When IrGe (Pnma) is measured, a = 5.6, b = 3.494, c = 6.287 Å (295 K, powder X-ray diffraction, on the paper's own axes). We ran r²SCAN on IrGe in Pnma (at 3 GPa) and found that its lattice parameter a is 5.563 angstrom, its b-axis length is 3.552 angstrom, its lattice parameter c is 6.248 angstrom, its mass per unit volume is 14.25 g/cm^3, its mean NN distance is 2.476 angstrom and its smallest first-neighbour distance of germanium is 2.476 angstrom.

When Au3NiKC6N6 in P312 is calculated with r²SCAN, the maximum local spin moment is 1.675 μB.

When MgCdGe2As4 in C2 (I-4 order) is calculated with HSE06, the lattice parameter a is 8.449 angstrom, the b-axis length is 11.20 angstrom, the lattice parameter c is 5.975 angstrom, the mass per unit volume is 4.831 g/cm^3 and the mean NN distance is 2.489 angstrom.

We ran r²SCAN on InAlGa4Sc2O12 in C2 (-2% uniaxial strain along [100]) and found that its distance from Ga to its farthest first-shell neighbor is 1.890 angstrom and its mean transverse normal strain is 0.620 %.